Crystal & Space group & expt. & Theory & Mean atomic volume [Å3/atom] \\
\hline
Ca2AsI & R-3m & volume 31.10 Å³/atom (diffraction) & r2SCAN meta-GGA & 31 \\
lithium orthothioborate & Pnma & volume 18.05 Å³/atom (293 K, diffraction) & HSE06+D3 & 17 \\